{"formula": "ordered Mg0.75Zn0.25O", "sg": "Pm-3m", "case": "at 5 GPa", "xc": "PET-OMat-S+D3(BJ) (machine-learned potential)", "atomic volume [Å3/atom]": 9.2}
{"formula": "Ba2BiSbO6", "sg": "R-3", "xc": "GGA-PBEsol", "atomic volume [Å3/atom]": 15.6, "lab value": "volume 15.66 Å³/atom (diffraction)"}
{"formula": "ordered PdIn0.5Ga0.5", "sg": "P4/mmm", "xc": "GGA-PBEsol", "atomic volume [Å3/atom]": 15.8}
{"formula": "GaAl2P3", "sg": "I-4m2", "xc": "MACE-MPA-0+D3(BJ) (machine-learned potential)", "atomic volume [Å3/atom]": 20.2}
{"formula": "Ba2Cd2In", "sg": "Immm", "xc": "HSE", "atomic volume [Å3/atom]": 35.5}
{"formula": "Ba2Cu3S5", "sg": "Cmmm", "xc": "N12", "atomic volume [Å3/atom]": 23.2}
{"formula": "MgZn4Se3Te2", "sg": "Cm", "xc": "HSE", "atomic volume [Å3/atom]": 26.1}
{"formula": "Ba3Ti2O7", "sg": "Fmm2", "xc": "SevenNet-0 (machine-learned potential)", "atomic volume [Å3/atom]": 15.0}
{"formula": "potassium polonide", "sg": "I4/mmm", "xc": "r²SCAN", "atomic volume [Å3/atom]": 48.8}
{"formula": "CsLaS2", "sg": "R-3m", "xc": "SevenNet-0+D3(BJ) (machine-learned potential)", "atomic volume [Å3/atom]": 31.9}
{"formula": "RbSc2Cl7", "sg": "Cmmm", "xc": "GGA-PBEsol", "atomic volume [Å3/atom]": 25.7}
{"formula": "W2Ge", "sg": "P-3m1", "xc": "GGA-PBEsol", "atomic volume [Å3/atom]": 15.8}
{"formula": "L12 Ni3Co", "sg": "Pm-3m", "xc": "LAK", "atomic volume [Å3/atom]": 11.2}
{"formula": "BaZnSi3", "sg": "I-4m2", "xc": "r²SCAN", "atomic volume [Å3/atom]": 20.6}
{"formula": "Ir4Tl4AlB", "sg": "C2/m", "xc": "r²SCAN+D3(BJ)", "atomic volume [Å3/atom]": 17.5}
{"formula": "Ag2ZnSiS4", "sg": "I-4", "xc": "mBEEF", "atomic volume [Å3/atom]": 21.1}